Calculated properties

HSE06 hybrid DFT run on Tl₂SnTe₅ (I4/mcm) finished: theoretical Eg (direct) = 0.31 eV
r2SCAN meta-GGA run on TaPd₂ (C2/m) finished: crystallographic density Dx = 14.00 g/cm^3, E_hull (compound itself excluded from the hull) = 11 meV per atom, cohesive energy per atom = 5.83 eV per atom, DOS(EF) = 0.57 per eV per atom
r²SCAN+rVV10 run on Cd₃BeTe₄ (I-42m) finished: theoretical electronic band gap = 1.7 eV
r2SCAN meta-GGA run on Ga4Al12GeAs15 (R3m) finished: rigidity modulus = 37 GPa, Young's modulus E = 94 GPa
r2SCAN meta-GGA run on B2 MgAg, face: (1 0 0), rich: Ag finished: surface energy γ of the energetically favored (100) termination at the silver-rich limit = 1.03 J m-2, Φ_(100) for the lowest-energy termination at the Ag-rich limit = 3.41 eV
r²SCAN+rVV10 run on Sc7PbB12Bi (P3m1) finished: E_f = -0.8 eV per atom
DFT (PBEsol) run on Cu2Se (P-3m1) finished: volume per atom = 16 Å3/atom; vs measured: Cu2Se (F-43m): volume 16.60 Å³/atom (diffraction)
HSE06 hybrid DFT run on InAl(BO3)2 (R-3) finished: E_f = -2.5 eV per atom
r2SCAN meta-GGA run on α-MnTe (P63/mmc), (11-22) surface (remark: may be polar) finished: surface energy σ = 0.7 J m-2
r2SCAN meta-GGA run on ThSiC₂(112) surface (I-42d) (remark: may be polar) finished: surface energy σ = 1.5 J m-2
r²SCAN+rVV10 run on Li₈PbCd₄Sn₃Te₁₆ (Pm), interstitial Ag (Agᵢ) finished: net spin moment change of the simulation cell after inserting one silver atom = 0.00 Bohr magnetons
r2SCAN meta-GGA run on K₃PtF (Pm-3m) finished: E_f = -1.2 eV per atom